DFT results

[GFN1-xTB (tight binding)] GeC (space group R-3m, no. 166), under biaxial strain of -1.2% in the (0001) plane: volume = 12.7 Å³ per atom
[DFT-r2SCAN] hexagonal La2O3, pressure: 4 GPa: volume = 15.9 Å³ per atom [measured: La2O3 (Ia-3) at ambient pressure: volume = 18.62 Å³/atom (diffraction)]